With WC, we obtain for a (100) slab of AlCu (about 11 Å thick, with tin in place of the outermost aluminum) a mean density of states in a window of roughly ±0.2 eV centred on E_F of 0.287 states/eV per atom.

Calculations on Ta2VMn3Sn2 (space group Amm2) with PBE (remark: doubtful: it includes the strain energy of another functional's geometry) yield a ΔH_f of 0.2 eV per atom.

Calculations on the (010) baddeleyite-type HfO₂ surface (7.8 Å thick film) with HSE06@PBE yield an ionization potential of 5.0 eV.

Calculations on a neutral La vacancy (site 2 of 2) in La2TaNbO8 (space group P2) (24-atom cell) with r2SCAN yield an average outward movement of the atoms coordinating the defect site of 0.141 angstrom and a largest host-atom relaxation distance of 0.277 angstrom.

With SevenNet-0 (machine-learned potential), we obtain for cuprokalininite (Cr₂CuS₄) a V/N of 17 Å³/atom. Experiment gives it a volume of 16.88 Å³/atom (diffraction).

With LDA, we obtain for the (100) ordered Sn₀.₅Si₀.₅O₂ surface (space group P4̄2₁m, tetragonal) (4.4 Å thick film) a calculated band gap E_g of 2.7 eV.

With HSE06@PBE, we obtain for the (010) ordered GeS₀.₅Te₀.₅ surface (space group Cm, monoclinic) (8.1 Å thick film) an ionization potential of 5.3 eV.

Calculations on the (112̄0) FeNi surface (space group R3̄m, rhombohedral) (4.9 Å thick film) with PBEsol yield an average distance from each atom to its closest neighbor of 2.394 angstrom, a height difference between the highest and lowest nuclei in the film of 3.626 angstrom and a shortest nearest-neighbor distance of 2.369 angstrom.

With PBEsol, we obtain for the (100) CNTi₄ surface (space group I4̄m2, tetragonal) (4.2 Å thick film) an E_vac − E_F of 3.6 eV.

With PBE+D3(BJ), we obtain for a sheet of HfNbSe4 (space group P2/m) (3 layers) a mean density of states in a window of roughly ±0.2 eV centred on E_F of 0.428 states/eV per atom.

Calculations on neutral antisite yttrium on the thallium sublattice (Y_Tl) in antiperovskite CTlY₃ (periodic cell with 40 atoms) with PBEsol (remark: doubtful) yield a largest local magnetic moment (spin contribution) of 0.761 μB.

Calculations on a sheet of In3Te4 (space group R-3m) (2 layers) with PBE+D3(BJ) (remark: doubtful) yield an average layer-to-layer distance of 13.27 angstrom.

Calculations on a neutral As-on-P antisite (site 1 of 3) in GaAl3P3As (space group Pmm2) (32-atom cell) with PBE yield an average outward movement of the atoms coordinating the defect site of 0.063 angstrom and a largest host-atom relaxation distance of 0.065 angstrom.

Calculations on the (010) AlCu₂InO₄ surface (space group C2/m, monoclinic) (7.7 Å thick film) with PBE yield an average distance from each atom to its closest neighbor of 1.886 angstrom, a height difference between the highest and lowest nuclei in the film of 6.466 angstrom and a shortest nearest-neighbor distance of 1.768 angstrom.

Calculations on the (110) CrO₄Ta surface (space group I4₁md, tetragonal) (9.3 Å thick film) with PBE yield an electron affinity χ of 5.3 eV.

Calculations on the (11-20) surface of Cd2SSe (space group P3m1) (6.3 Å film) with PBEsol yield an average distance from each atom to its closest neighbor of 2.500 angstrom, a height difference between the highest and lowest nuclei in the film of 4.654 angstrom and a shortest nearest-neighbor distance of 2.440 angstrom.

Calculations on InGaAlSb3 (space group Imm2) with PBEsol yield a ΔH_f of -0.1 eV per atom.

Calculations on a neutral Ni vacancy in B2 NiAl (space group Pm-3m) (32-atom cell) with PBE yield a mean density of states in a window of roughly ±0.4 eV centred on E_F of 0.427 states/eV per atom.

With LDA, we obtain for cobalt replacing silicon (Co_Si) (next to 1 Si and 3 Sn) in CSi₃Sn₂ (space group P3m1, trigonal) (substitution level 1/12) a mean density of states in a window of roughly ±0.4 eV centred on E_F of 0.289 states/eV per atom.

Calculations on 1T-PtSe₂ (space group P3̄m1, trigonal) with PBEsol yield a mean density of states in a window of roughly ±0.2 eV centred on E_F of 0.256 states/eV per atom and an average Fermi velocity of 4.837 10⁵ m/s.

With PET-OMAD-S+D3(BJ) (machine-learned potential), we obtain for GeSe₆Sn₂ (space group R3̄, rhombohedral) a V/N of 22 Å³/atom.

With PBE, we obtain for Au substituting for Pt in Rb2PtS2 (space group Immm) (14.3% Au) an a of 3.713 angstrom, a cell parameter along the b axis of 7.396 angstrom, a lattice parameter c of 10.01 angstrom, an avg. dopant–NN distance (4 neighbors) of 2.531 angstrom and a per-atom volume change ΔV/V_0 of 0.998 %.

Calculations on the neutral platinum vacancy (V_Pt) in L12 MnPt₃ (space group Pm3̄m, cubic) (periodic cell with 32 atoms) with r²SCAN+rVV10 (remark: doubtful) yield a cell spin magnetic moment of 35.95 μB.

With HSE03, we obtain for CoGa₂O₄ (space group I4₁/amd, tetragonal) a calculated maximum gap around the Fermi energy of 3.016 eV, a calculated HOMO-LUMO energy gap ΔE_HL of 3.016 eV and a largest local magnetic moment (spin contribution) of 2.698 μB. Experimentally, CoGa2O4 (spinel, Fd-3m) has a band gap of 3.55 eV.

With r2SCAN, we obtain for the (010) surface of FeAsS (space group P21/c) (5.6 Å film) (remark: doubtful) an electron affinity χ of 4.7 eV.

Calculations on the (112̄0) BaHfO₂ surface (space group R3m, rhombohedral) (7.4 Å thick film) with PBE (remark: doubtful: the gap is so narrow that the bands may be crossed or inverted) yield a calculated lowest direct bandgap of 0.128 eV.

With MACE-MPA-0 (machine-learned potential), we obtain for the (110) δ′-NTi₂ surface (4.4 Å thick film) a γ_surf of 2.5 J m-2.

With PBEsol, we obtain for hydrogen replacing oxygen (H_O) (3-fold site) in Ge₂MgO₆Zn (space group R3, rhombohedral) (substitution level 1/24) a ΔE_sub of 5.4 eV.

With PBE+D3(BJ), we obtain for SSeW (space group R3m, rhombohedral) a calculated lowest direct bandgap of 1.821 eV. Measurements on SSeW (alloy, P63/mmc) find an optical gap of 1.77 eV (1 layer, micro-photoluminescence peak).

Calculations on a 2D slab of ordered InTe₀.₇₅S₀.₂₅ with MACE-MPA-0 (machine-learned potential) yield an alloy formation energy referenced to the corresponding InS and InTe sheets of 14.91 meV per atom.

Calculations on ordered Mg₀.₅Zn₀.₅O (space group C2/m, monoclinic) with RPBE (remark: doubtful: it includes the strain energy of another functional's geometry) yield a ΔH_f of -2.0 eV per atom.

Calculations on a sheet of GeIn2Te4 (space group R-3m) (1 layer) with r²SCAN+rVV10 yield a cleavage energy of 0.3 J m-2.